Q: What does SOGGA give for tetragonal Au2Sn(1 0 1) surface [I4/mmm] (6.8 Å thick)?
A: The surface energy γ is 0.65 J m-2.

Q: What does PET-OMAD-S (machine-learned potential) give for orthorhombic KCNSe(0 1 0) surface [Pbcm] (13.4 Å thick)?
A: The surface energy γ is 0.17 J m-2.

Q: What does DFT-PBEsol give for orthorhombic ordered Hf0.5Ti0.5S2 [Imma] (remark: doubtful: the cell and its end members may not have kept one structure)?
A: The ΔE_mix vs. Fd-3m TiS2 and Fd-3m HfS2 is 12.68 meV per atom.

Q: What does DFT-r2SCAN give for a neutral N-on-C antisite defect (N_C) in rhombohedral Y8C3N [R-3m] (24-atom supercell)?
A: The average nearest-neighbor outward relaxation at the defect site is -0.013 Å and the largest atomic shift in the host crystal is 0.019 Å.

Task: estimate the DFT-HSE06 result for a neutral vanadium vacancy (Vac_V) in tetragonal SbVO4 [I41md] (24-atom supercell) (remark: doubtful).
Answer: calculated largest gap near EF 2.179 eV

Task: estimate the rSCAN result for Pb4SnS4Te [R3m] (remark: doubtful: it includes the strain energy of another functional's geometry).
Answer: E_f -0.59 eV/atom

Q: What does r²SCAN+SOC give for the (100) surface of AgTlI2 [I4/mcm] (4.1 Å film)?
A: The calculated electronic band gap is 2.08 eV.

Q: What does DFT-r2SCAN give for a neutral K vacancy (V_K) (16-fold site) in orthorhombic K7TaAs4 [Pmn21] (24-atom supercell)?
A: The calculated largest gap near EF is 1.407 eV and the calculated energy gap between occupied and unoccupied states is 0.000 eV.
Experimentally, undoped K7TaAs4 (Pmn21) has a band gap of 1.8 eV.

Q: What does DFT-HSE06 give for the (100) surface of Cs2PtHgBr6 [I4/mmm] (11.7 Å film)?
A: The calculated lowest direct bandgap is 2.144 eV.

Q: What does DFT-PBEsol give for orthorhombic WTiO4 [P21212]?
A: The lowest Γ-point phonon frequency excluding acoustic modes (imaginary reported as negative) is -138.2 1/cm.

Q: What does N12 give for the (100) surface of Mg2Zn2Al [P4/mbm] (16.5 Å film)?
A: The surface energy γ is 1.17 J m-2.

Q: What does DFT-HSE06 give for tetragonal YCuBi2 [P4/nmm] (remark: doubtful: it includes the strain energy of another functional's geometry)?
A: The E_f is -0.56 eV/atom.

Q: What does DFT-PBEsol give for Lu2AuCu [Pmc21]?
A: The θD^el is 188.8 K.

Q: What does mBEEF give for the (100) surface of Sr4CaS5 [I4/mmm] (8.4 Å film)?
A: The electron affinity is 1.89 eV.

Q: What does TASK give for orthorhombic CuSiO3 [Pmma] (remark: not the ground state)?
A: The maximum local spin moment is 0.688 μB.

Task: estimate the DFT-HSE06 result for neutral interstitial K (K_i) in trigonal K2NaAg3C6N6 [P-31m] (54-atom cell, chemical potentials of the pure elements) (remark: doubtful: it includes the strain energy of another functional's geometry).
Answer: energy of formation -0.44 eV

Q: What does DFT-HSE06 give for a neutral Ag vacancy (V_Ag) in a sheet of AgBrCl (36-atom supercell) (remark: doubtful: the run may have ended in a false, metastable or unconverged electronic or spin state)?
A: The D(E) averaged from about 0.4 eV below to about 0.4 eV above EF is 0.573 states/eV per atom.

Q: What does DFT-HSE06 give for Pt substituting for Pd (site 3 of 4) in Pd2BiO4 [P-1] (1 in 8)?
A: The D(E) averaged from about 0.4 eV below to about 0.4 eV above EF is 0.037 states/eV per atom.

Q: What does r²SCAN+rVV10 give for substitutional Pt on the Ir site (Pt_Ir) in tetragonal Cs3IrO4 [I4/mmm] (substitution level 1/4)?
A: The total spin moment per cell is 9 μB and the maximum local spin moment is 0.972 μB.

Task: estimate the DFT-PBEsol result for the (001) surface of MnCo8 [I4/mmm] (5.2 Å film).
Answer: surface energy γ 2.90 J m-2

Q: What does DFT-HSE06 give for trigonal MgPb2SSe2(11-20) surface [P3m1] (4.1 Å thick)?
A: The mean nearest-neighbour distance is 2.637 Å, the slab thickness between the outermost nuclei is 2.047 Å and the shortest interatomic distance is 2.473 Å.

Task: estimate the DFT-r2SCAN result for Y4SbBi3 [P2/c] (remark: doubtful).
Answer: D(E) averaged from about 0.4 eV below to about 0.4 eV above EF 0.110 states/eV per atom

Task: estimate the DFT-PBEsol result for tetragonal Fe5Pt4Pd(1 1 0) surface [P4/mmm] (5.7 Å thick).
Answer: net magnetic moment μ 1.75 Bohr magnetons per atom

Task: estimate the DFT-r2SCAN result for SrAl2Te4 [P4/nbm].
Answer: reciprocal of the direction-averaged inverse hole effective mass 0.570 m0

Q: What does DFT-r2SCAN give for tetragonal Mn4CoAl5(1 1 0) surface [P4/mmm] (3.9 Å thick)?
A: The surface energy γ is 1.76 J m-2.

Task: estimate the HSEsol result for orthorhombic KScRu2O6(1 0 0) surface [Imm2] (8.4 Å thick).
Answer: net magnetic moment μ 0.40 Bohr magnetons per atom

Q: What does DFT-PBEsol give for a neutral Yb vacancy in YbCd2Sb2 [P-3m1] (30-atom cell, from the pure elements)?
A: The energy of formation is 3.06 eV.

Task: estimate the PET-OMat-S (machine-learned potential) result for orthorhombic LaPdSi2 [Cmcm].
Answer: E_f -0.87 eV/atom

Task: estimate the r²SCAN+D3(BJ) result for RbBiF6 [R-3] (remark: doubtful).
Answer: calculated largest gap near EF 5.454 eV

Task: estimate the DFT-HSE06 result for a 2D form of trigonal Pb2GeBr6 [P-31m] (2L).
Answer: calculated electronic band gap 3.24 eV

Task: estimate the DFT-r2SCAN result for rhombohedral SrAu6Ge(11-20) surface [R-3m] (10.3 Å thick).
Answer: surface energy γ 0.83 J m-2

Q: What does DFT-r2SCAN give for hexagonal Zr2Fe3Ge [P63/mmc]?
A: The D(E) averaged from about 0.4 eV below to about 0.4 eV above EF is 0.500 states/eV per atom, the spin polarization around the Fermi energy is -4.63 % and the maximum local spin moment is 2.354 μB.